Calculated properties

DFT-PBEsol run on 1T-PtS2 (space group P-3m1) finished: average volume per atom = 17.6 A^3/atom [experiment: volume 18.26 Å³/atom (diffraction)]
r²SCANh run on orthorhombic intermetallic GdNi (space group Cmcm) finished: average volume per atom = 20.4 A^3/atom [experiment: volume 20.66 Å³/atom (diffraction)]
optB86b-vdW run on tetragonal BiOBr (space group P4/nmm) finished: average volume per atom = 21.2 A^3/atom [experiment: volume 20.64 Å³/atom (diffraction)]
AM05 run on monoclinic Na₂ZnGe₂S₆ (space group Cc) (remark: it relaxed far from the starting structure) finished: average volume per atom = 24.0 A^3/atom [experiment: volume 22.68 Å³/atom (293 K, diffraction)]
DFT (r2SCAN) run on cubic intermetallic IrSn₂ (space group Fm3̄m) finished: average volume per atom = 21.5 A^3/atom [experiment: volume 21.22 Å³/atom (diffraction)]
PBE0 run on monoclinic K₂Si₂O₅ (space group Cc) finished: average volume per atom = 15.7 A^3/atom [experiment: volume 15.15 Å³/atom (150 K, diffraction)]
DFT-PBEsol run on spinel CdFe₂O₄ finished: average volume per atom = 10.4 A^3/atom
PET-MAD (a learned potential that was trained on r²SCAN), at its own relaxed structure and not DFT's run on trigonal Na₂SO₃ (space group P3̄) finished: average volume per atom = 12.8 A^3/atom [experiment: volume 13.10 Å³/atom (diffraction)]
r²SCAN0 run on fluorite-type HgF₂ finished: average volume per atom = 13.9 A^3/atom [experiment: volume 14.17 Å³/atom (diffraction)]
optB86b-vdW run on Na2Ta4O11 (space group R-3c) finished: average volume per atom = 12.1 A^3/atom [experiment: volume 11.92 Å³/atom (293 K, diffraction)]
BEEF-vdW run on HfAu2 (space group I4/mmm) finished: average volume per atom = 19.0 A^3/atom
r²SCAN+rVV10 run on orthorhombic barium manganese fluoride BaMnF₄ (space group Cmc2₁) finished: average volume per atom = 15.5 A^3/atom [experiment: volume 15.93 Å³/atom (255 K, diffraction)]